DFT results

Scandium at the molybdenum position (ScMo) in a sheet of WMoS₃Se (x_Sc = 16.7%) was studied in SCAN, where its computed largest energy gap near the Fermi level equals 0.853 eV and its computed highest occupied to lowest unoccupied eigenvalue gap equals 0.000 eV.

Within HSE06, ScCl₃ (scandium chloride) (R3̄, no. 148) (with +1.5% equibiaxial strain applied parallel to (0001)) is found to have a computed largest energy gap near the Fermi level of 5.233 eV and a computed highest occupied to lowest unoccupied eigenvalue gap of 5.233 eV.

Ga₂AlN₃ (Imm2, no. 44) was studied in HSE06@PBE, where its computed largest energy gap near the Fermi level equals 3.775 eV and its computed highest occupied to lowest unoccupied eigenvalue gap equals 3.775 eV. Experimentally, Ga2AlN3 (alloy, P63mc) has a band gap of 4.09 eV (film, photoluminescence peak).

Nitrogen at the oxygen position (NO) (site 1 of 3) in SeO₂ (selenium dioxide) (Pmc2₁, no. 26) (substituted fraction x = 1/16) was studied in PBE+D3(BJ), where its computed largest energy gap near the Fermi level equals 2.309 eV and its computed highest occupied to lowest unoccupied eigenvalue gap equals 0.783 eV.

ordered Ge₂.₅Si₀.₅N₄ (Pm, no. 6) was studied in r2SCANh, where its computed largest energy gap near the Fermi level equals 3.836 eV and its computed highest occupied to lowest unoccupied eigenvalue gap equals 3.836 eV.

Hafnium at the tin position (HfSn) in 2H-tin disulfide (biaxial ε∥ = -2.4% on (0001), doping level 1/9) was studied in HSEsol, where its computed largest energy gap near the Fermi level equals 2.007 eV and its computed highest occupied to lowest unoccupied eigenvalue gap equals 2.007 eV. Experiment gives undoped SnS2 (berndtite, P-3m1) a band gap of 2.1 eV.

TiGe₃Si₂N₈ (Pm, no. 6) was studied in PBE+rVV10L, where its computed largest energy gap near the Fermi level equals 2.164 eV and its computed highest occupied to lowest unoccupied eigenvalue gap equals 2.164 eV.

Zr2N2S (P63/mmc) was studied in PBE, where its computed largest energy gap near the Fermi level equals 0.529 eV and its computed highest occupied to lowest unoccupied eigenvalue gap equals 0.529 eV. As measured, Zr2N2S (P63/mmc) has an optical gap of 2.9 eV (film, nanostructure, 99 nm, ellipsometry).

Within HSE06, a neutral P vacancy in zinc-blende BP (F-43m) (54-atom cell) (remark: doubtful: the moment doesn't fit the electron count, so bands are partly filled on this k-mesh) is found to have a computed largest energy gap near the Fermi level of 0.587 eV, a computed highest occupied to lowest unoccupied eigenvalue gap of 0.000 eV, a net spin magnetisation per cell of 0.750 μB and a maximum atom-resolved spin moment of 0.070 μB. In the lab, undoped BP (F-43m) shows a band gap of 2.0 eV (298 K).

Within PBE, chlorine at the tellurium position (ClTe) (next to 1 Cd and 3 Zn) in ordered Cd₀.₆Zn₀.₄Te (Imm2, no. 44) (x_Cl = 10%) is found to have a computed largest energy gap near the Fermi level of 0.547 eV and a computed highest occupied to lowest unoccupied eigenvalue gap of 0.000 eV. As measured, Cd0.6Zn0.4Te (alloy, F-43m) has a band gap of 1.84 eV (film, 4.5 K, exciton photoluminescence plus binding energy).

Hg substituting for Ga in ScCu2GaO4 (P-3m1) (1 in 4) was studied in r2SCAN0, where its computed largest energy gap near the Fermi level equals 2.213 eV, its computed highest occupied to lowest unoccupied eigenvalue gap equals 0.000 eV, its net spin magnetisation per cell equals 1 μB and its maximum atom-resolved spin moment equals 0.127 μB.

willemite-II silicon nitride was studied in HSE06@PBE, where its computed largest energy gap near the Fermi level equals 5.488 eV and its computed highest occupied to lowest unoccupied eigenvalue gap equals 5.488 eV. In experiments on Si3N4 (amorphous), the band gap is 4.8 eV (photoelectron spectroscopy).

Within PBE, ordered Mg₀.₇₅Zn₀.₂₅O (Pm3̄m, no. 221) is found to have a computed largest energy gap near the Fermi level of 2.118 eV and a computed highest occupied to lowest unoccupied eigenvalue gap of 2.118 eV.

InGaAl2N4 (Pm) was studied in HSE06@PBE, where its computed largest energy gap near the Fermi level equals 3.075 eV and its computed highest occupied to lowest unoccupied eigenvalue gap equals 3.075 eV.

Zr₃GeO₈ (I4̄2m, no. 121) was studied in HSE06@PBE, where its computed largest energy gap near the Fermi level equals 6.067 eV and its computed highest occupied to lowest unoccupied eigenvalue gap equals 6.067 eV.

Within PBE, gallium at the nickel position (GaNi) in ilmenite nickel titanate (R3̄, no. 148) (substituted fraction x = 1/8) is found to have a computed largest energy gap near the Fermi level of 0.969 eV and a computed highest occupied to lowest unoccupied eigenvalue gap of 0.000 eV.

A neutral interstitial oxygen atom (Oᵢ) in fluorite calcium fluoride (calculated in a cell of 24 atoms) was studied in HSE06+D3(BJ), where its computed largest energy gap near the Fermi level equals 6.178 eV and its computed highest occupied to lowest unoccupied eigenvalue gap equals 6.178 eV. In the lab, undoped CaF2 (Fm-3m) shows a band gap of 12.1 eV (bulk).

AgTaO₃ (silver tantalate) (R3̄c, no. 167) was studied in r2SCANh, where its computed largest energy gap near the Fermi level equals 2.932 eV and its computed highest occupied to lowest unoccupied eigenvalue gap equals 2.932 eV.

BaSrF4 (R-3m) was studied in optB88-vdW, where its computed largest energy gap near the Fermi level equals 6.557 eV and its computed highest occupied to lowest unoccupied eigenvalue gap equals 6.557 eV.

Within PBE+D3(BJ), niobium at the tungsten position (NbW) (next to 6 S) in WSSe (P6̄m2, no. 187) (substituted fraction x = 1/8) is found to have a computed largest energy gap near the Fermi level of 0.716 eV and a computed highest occupied to lowest unoccupied eigenvalue gap of 0.000 eV. In the lab, WSSe (P3m1) shows an optical gap of 1.84 eV (film, 1 layer, photoluminescence band centre).

ordered Hf₀.₂₅Zr₀.₇₅O₂ (P4̄2m, no. 111) was studied in HSE06@PBE, where its computed largest energy gap near the Fermi level equals 6.170 eV and its computed highest occupied to lowest unoccupied eigenvalue gap equals 6.170 eV.

Within HSE06, indium at the cadmium position (InCd) in CdCl₂ (cadmium chloride) (P4̄m2, no. 115) (substituted fraction x = 1/8) is found to have a computed largest energy gap near the Fermi level of 2.747 eV, a computed highest occupied to lowest unoccupied eigenvalue gap of 0.755 eV, a net spin magnetisation per cell of 1 μB and a maximum atom-resolved spin moment of 0.260 μB. Experimentally, undoped CdCl2 (R-3m) has a band gap of 6.4 eV (single crystal, near-normal-incidence reflectance).

Within HSE06@PBE, ordered Sn₀.₂Si₀.₈ (Cm, no. 8) is found to have a computed largest energy gap near the Fermi level of 0.881 eV and a computed highest occupied to lowest unoccupied eigenvalue gap of 0.881 eV.

Within RPBE, arsenic at the germanium position (AsGe) (site 3 of 5) in ordered Si₀.₅Ge₀.₅ (Cm, no. 8) (x_As = 10%) is found to have a computed largest energy gap near the Fermi level of 0.390 eV and a computed highest occupied to lowest unoccupied eigenvalue gap of 0.000 eV. In the lab, Si0.5Ge0.5 (alloy, amorphous) shows an optical gap of 1.45 eV (film, hydrogenated a-Si,Ge:H, about 50 at.% Ge, glow discharge, Tauc plot).

Within PBEsol, Sc₃InGa₂N₆ (Cm, no. 8) is found to have a computed largest energy gap near the Fermi level of 1.378 eV and a computed highest occupied to lowest unoccupied eigenvalue gap of 1.378 eV.

Within PBEsol+D3, Cl substituting for S (5-fold site) in Sr2SnS4 (Ama2) (12.5% Cl) is found to have a computed largest energy gap near the Fermi level of 1.027 eV and a computed highest occupied to lowest unoccupied eigenvalue gap of 0.000 eV.

Within HSE06, a neutral cadmium monovacancy (VCd) (site 3 of 5) in Cd₅ZnSSe₅ (P3m1, no. 156) (calculated in a cell of 36 atoms) (remark: doubtful: the moment doesn't fit the electron count, so bands are partly filled on this k-mesh) is found to have a computed largest energy gap near the Fermi level of 1.073 eV, a computed highest occupied to lowest unoccupied eigenvalue gap of 0.000 eV, a net spin magnetisation per cell of 1 μB and a maximum atom-resolved spin moment of 0.137 μB.

Within SCAN, a neutral Cu interstitial in InGa3Al2N6 (Pm) (24-atom cell) is found to have a computed largest energy gap near the Fermi level of 1.521 eV and a computed highest occupied to lowest unoccupied eigenvalue gap of 0.000 eV.

Within mBJ, arsenic at the selenium position (AsSe) (next to 3 Co and 1 Cu) in CuCo₄AlSe₈ (F4̄3m, no. 216) (x_As = 12.5%) is found to have a computed largest energy gap near the Fermi level of 0.494 eV and a computed highest occupied to lowest unoccupied eigenvalue gap of 0.000 eV.

Within HSE06, Li₂HfO₃ (lithium hafnate) (C2/m, no. 12) is found to have a computed largest energy gap near the Fermi level of 5.731 eV and a computed highest occupied to lowest unoccupied eigenvalue gap of 5.731 eV.

ordered Mg₀.₂₅Zn₀.₇₅O (P4̄m2, no. 115) was studied in PBEsol, where its computed largest energy gap near the Fermi level equals 1.090 eV and its computed highest occupied to lowest unoccupied eigenvalue gap equals 1.090 eV. Measurements on Mg0.25Zn0.75O (alloy, wurtzite, P63mc) find a band gap of 3.8 eV (film, 300 K, optical absorption).

Within r²SCAN, chlorine at the oxygen position (ClO) (site 2 of 4) in CdInAlO₄ (R3m, no. 160) (+1.5% biaxial strain in the (0001) plane (indexed on the ordered cell), 25% Cl doping) is found to have a computed largest energy gap near the Fermi level of 0.512 eV and a computed highest occupied to lowest unoccupied eigenvalue gap of 0.000 eV.